First-principles data

| formula | space group | case | functional | remark | result | experimental value |
|---|---|---|---|---|---|---|
| MnFeSn$_2$ | P4/mmm | - | PBEsol+DMFT | not the ground state | largest long-lived d-shell local moment in the paramagnetic state 1.974 μ_B; maximum instantaneous local moment of a d shell 2.648 μ_B; ratio of the quasiparticle effective mass to the band mass 3.148 | - |
| Ni$_5$In$_3$ | Cmmm | +0.8% biaxial strain in the (010) plane | DFT-PBEsol | - | density of states within about 0.2 eV of the Fermi energy 0.581 states/eV per atom; energy difference ΔE with respect to the unstrained lattice 1.068 meV/atom; mean in-plane stress (negative in compression) 1.567 GPa | - |
| Be$_8$CoIrAl$_2$ | P$\bar{4}$m2 | - | PBEsol+DMFT | - | largest long-lived d-shell local moment in the paramagnetic state 0.000 μ_B; maximum instantaneous local moment of a d shell 1.302 μ_B | - |
| Hf$_3$TaSe$_7$Te | P3m1 | - | DFT-HSE06 | doubtful: it includes the strain energy of another functional's geometry | E$_{form}$ -1.30 eV/atom | - |
| chalcopyrite AgAlS2 | I-42d | at 2 GPa | HSE12 | - | calculated band-gap energy 3.66 eV | AgAlS2 (I-42d) at ambient pressure: band gap 3.19 eV (single crystal, 300 K, thermoreflectance) |
| Hf$_3$PtSe$_8$ | P$\bar{1}$ | P-1 order | rev-vdW-DF2 | - | energy relative to the ordered C2/m structure 24.50 meV/atom | - |
| C10H10Br2CdN6O2 | P-1 | - | rVV10 | - | Voigt–Reuss–Hill shear modulus 7.60 GPa; aggregate Young's modulus Y (VRH) 20.20 GPa; Poisson's ratio (Voigt–Reuss–Hill average) 0.329 | - |
| BeAg₂SnTe₃S | #1 | - | DFT-HSE06 | - | E$_{form}$ -0.34 eV/atom | - |
| ZnSnO$_3$ | P4/mbm | - | DFT-r2SCAN | - | cell volume per atom 11.8 Å3/atom | - |
| NaLiWO$_4$ | I$\bar{4}$ | - | LAK | - | electron effective mass 0.80 m_0 | - |
| VTe$_2$ | P$\bar{6}$m2 | spins ferromagnetic | r2SCAN+rVV10 | - | cell volume per atom 27.1 Å3/atom | VTe2 (C2/m): volume 24.47 Å³/atom (diffraction) |
| MgNi$_2$O$_4$ | Cmcm | on the lattice of MgTi2O4 | PBEsol+DMFT | - | largest long-lived d-shell local moment in the paramagnetic state 0.870 μ_B; maximum instantaneous local moment of a d shell 1.460 μ_B; ratio of the quasiparticle effective mass to the band mass 3.424 | - |
| GeSn3O8 | P2/m | - | DFT-PBEsol | - | D$_{calc}$ 6.698 g cm⁻³; average nearest-neighbor distance ⟨d$_{NN}$⟩ 1.992 angstrom; a-axis lattice constant 4.674 angstrom; lattice parameter b 3.146 angstrom; lattice parameter c 9.389 angstrom; ∠(a, c) of the conventional cell 90.63 ° | - |
| C13H16Ru | P-1 | at 2 GPa | HSE06+D3(BJ) | - | calculated band-gap energy 4.27 eV | - |
| 1T-NbS$_2$ | - | -2.4% uniaxial strain along [1-100] | rev-vdW-DF2 | - | density of states within about 0.2 eV of the Fermi energy 0.531 states/eV per atom; average v$_F$ 4.917 10⁵ m/s; energy difference ΔE with respect to the unstrained lattice 5.617 meV/atom; uniaxial normal stress (compression negative) -3.984 GPa | - |
| Mg4In4Sn | Cm | on the lattice of Mg4In4Ga | DFT-PBEsol | - | calculated band-gap energy 0.00 eV | - |
| Li2TlAsS4 | I-42m | - | PET-OMat-S (machine-learned potential) | - | B$_0$ 27 GPa | - |
| Pb5SnS6 | P2/m | at 1.5 GPa | DFT-PBEsol | - | cell volume per atom 24.7 Å3/atom | - |
| MnRhCu$_6$ | Fmmm | - | MACE-MPA-0 (machine-learned potential) | - | Voigt–Reuss–Hill shear modulus 53.25 GPa; aggregate Young's modulus Y (VRH) 141.9 GPa; Poisson's ratio (Voigt–Reuss–Hill average) 0.332; longitudinal acoustic velocity (polycrystalline average) 4.901 km s⁻¹; speed of sound (shear waves, polycrystal) 2.457 km s⁻¹; Debye characteristic temperature from elastic data 351.8 K | - |
| RaCr$_2$Bi$_2$ | I4/mmm | +2% biaxial strain in the (110) plane | DFT-HSE06 | - | density of states within about 0.2 eV of the Fermi energy 0.345 states/eV per atom; maximum local spin moment 3.954 μ_B | - |
| MoTlO$_4$ | Cmmm | - | DFT-r2SCAN | - | E$_{form}$ -1.52 eV/atom | - |
| ZrTaSnTe$_6$ | Cm | - | rVV10 | - | E$_{form}$ -0.39 eV/atom | - |
| Li3YAs2 | P-3m1 | on the lattice of Li3AcAs2 | r2SCAN+SOC | - | directionally averaged hole effective mass (harmonic mean) 0.301 m_0 | - |
| Cd$_2$Al$_3$GaSe$_8$ | C2 | - | PET-MAD-S 1.6 (machine-learned potential) | without LO-TO splitting | maximum zone-center phonon frequency (no LO-TO splitting) 386 cm^-1 | - |
| CdHg$_4$Se$_3$STe | C222$_1$ | +1% biaxial strain in the (010) plane | Stillinger-Weber (force field) | - | cell volume per atom 28.7 Å3/atom | - |
| Zr$_2$Ta$_3$NbN$_2$ | P4mm | +1.6% biaxial strain in the (001) plane | DFT-PBEsol | - | density of states within about 0.2 eV of the Fermi energy 0.605 states/eV per atom; energy difference ΔE with respect to the unstrained lattice 7.602 meV/atom; mean in-plane stress (negative in compression) 4.984 GPa | - |
| MoSTe | P6$_3$mc | - | rev-vdW-DF2 | - | single-crystal elastic constant C33 60.69 GPa; single-crystal elastic constant C44 21.29 GPa; Poisson's ratio (Voigt–Reuss–Hill average) 0.206 | - |
| Mg$_2$HgZnTe$_4$ | Pm | - | SevenNet-l3i5 (machine-learned potential) | without LO-TO splitting | maximum zone-center phonon frequency (no LO-TO splitting) 234 cm^-1 | - |
| NaIn$_2$Br$_3$ | C2/m | C2 order with 50% unlike pairs | DFT-HSE06 | - | calculated band-gap energy 2.62 eV | - |
| SnF$_4$ | I$\bar{4}$3m | - | HSE06+BSE | - | E$_b$ (lowest direct exciton) 1.441 eV; energy of the first bright exciton 4.117 eV; n(589 nm) with excitonic effects 1.598 | - |
| Er3Gd2Si3C | P63/mcm | - | PBE+U | - | E$_{form}$ -0.59 eV/atom | - |
| C$_8$H$_4$N$_2$Se$_2$ | P2$_1$/c | at 1 GPa | r2SCAN+D3(BJ) | - | cell volume per atom 11.5 Å3/atom | - |